Simulation summary

Experiment gives BaF5Sb (Pbcm) a volume of 17.44 Å³/atom (diffraction). Calculations on BaF₅Sb (P4/nmm, tetragonal) with r2SCAN+rVV10 yield a volume of 16.1 Å³ per atom. With r2SCAN+U, we obtain for AlF₅OW (I4/m, tetragonal) a volume of 13.2 Å³ per atom.